DFT results

## trigonal potassium hexafluorogermanate, ε_[0001] = +1%, uniaxial
HSE06@PBE results
theoretical bandgap: 8.45 eV

## NaLiH2 (P4/mmm), +2% biaxial strain in the (001) plane, other dimensions held
PBE+D3(BJ) results
average electron effective mass: 0.46 m_e

## B20 nickel monosilicide (P2_13, cubic)
PBE results
ΔEf: -0.39 eV/atom
lab value: NiSi (Pnma): formation enthalpy = -86.3 kJ/mol

## Al2CuRu (P4/mmm, tetragonal)
PBE results
elastic Debye temperature θD: 489.2 K

## Pb6S3Se2Te (P2/m, monoclinic)
PBEsol results
ΔEf: -0.49 eV/atom

## D022 Mn3Ga (I4/mmm), +2% uniaxial strain along [100]
PET-OMat-S (machine-learned potential) results
energy relative to the unstrained structure: 0.565 meV per atom
tension-positive uniaxial stress: 1.378 GPa

## HfLu (P-6m2, hexagonal)
PBEsol results
V/N: 23.9 Å^3/atom

## Fe4Si3Sn (R3, rhombohedral), ε_[0001] = +1%, uniaxial
PBE results
average Poisson strain: -0.264 %

## GaN3ScY (P3m1, trigonal)
PET-OMAD-S (machine-learned potential) results
C44: 71.79 GPa

## Ca7La (P-6m2, hexagonal), biaxially strained by -2% in the (0001) plane
TPSS results
theoretical bandgap: 0.00 eV

## Bi2MnSr (P4/nmm, tetragonal)
MACE-MPA-0 (machine-learned potential) results
V/N: 30.4 Å^3/atom
lab value: Bi2MnSr (I4/mmm): volume = 30.32 Å³/atom (diffraction)

## GeO4Ti (F-43m, cubic)
PBE results
lattice parameter along the a axis: 8.220 angstrom
density: 2.207 g/cm³
average nearest-neighbor distance ⟨dNN⟩: 1.761 angstrom

## Hf2Ir3Pt3B2 (P4mm)
r2SCAN results
D(E) averaged from about 0.2 eV below to about 0.2 eV above EF: 0.357 states/eV per atom

## SSeZr, free-standing 2D crystal, isotropic in-plane strain of -1.6%
PBEsol results
VBM depth below vacuum: 5.61 eV

## WNb2VO8 (Pm), -3% uniaxial strain along [100]
PBEsol results
lattice parameter along the a axis: 4.673 angstrom
b: 2.868 angstrom
unit cell dimension c: 9.811 angstrom
density: 6.928 g/cm³
average nearest-neighbor distance ⟨dNN⟩: 1.965 angstrom
minimum distance from O to its nearest neighbors: 1.905 angstrom

## CdHg5Te6 (C2)
LDA results
harmonic average of the effective mass of holes over crystal directions: 0.800 m_e
Hill shear modulus: 17.70 GPa
isotropic Young's modulus in the Voigt–Reuss–Hill (VRH) scheme: 45.53 GPa